## Ba2SrWO6 in C2/m
HSE06 results
a-axis lattice constant: 10.43 Å
unit-cell edge length b: 6.035 Å
c-axis lattice parameter: 6.130 Å
mass per unit volume: 6.738 g/cc
mean nearest-neighbour (NN) spacing: 2.127 Å
lattice angle β of the conventional cell: 124.9 degrees

## TiCr2AlC2 in P63/mmc, at 20 GPa
PBEsol results
a-axis lattice constant: 2.796 Å
c-axis lattice parameter: 17.23 Å
mass per unit volume: 5.777 g/cc
mean nearest-neighbour (NN) spacing: 2.047 Å
minimum distance from Al to its nearest neighbors: 2.551 Å
largest Al–ligand distance in the first coordination shell: 2.796 Å
lab value: TiCr2AlC2 (P63/mmc) at ambient pressure: density = 5.04 g/cm³ (ceramic); TiCr2AlC2 (P63/mmc) at ambient pressure: a = 2.926, c = 17.867 Å (295 K, powder X-ray diffraction)

## 1T-SiTe2, -1.2% strain applied along the [1-100] axis
r²SCAN+D3(BJ) results
a-axis lattice constant: 3.752 Å
c-axis lattice parameter: 6.745 Å
mass per unit volume: 5.665 g/cc
mean nearest-neighbour (NN) spacing: 2.699 Å
minimum distance from Si to its nearest neighbors: 2.699 Å
largest Si–ligand distance in the first coordination shell: 2.710 Å
lab value: unstrained SiTe2 (phase not stated): density = 4.39 g/cm³

## C30H20 in P-1, at 2 GPa
HSE06+D3 results
a-axis lattice constant: 8.983 Å
c-axis lattice parameter: 10.52 Å
mass per unit volume: 1.450 g/cc
mean nearest-neighbour (NN) spacing: 1.143 Å
minimum distance from H to its nearest neighbors: 1.078 Å
largest H–ligand distance in the first coordination shell: 1.084 Å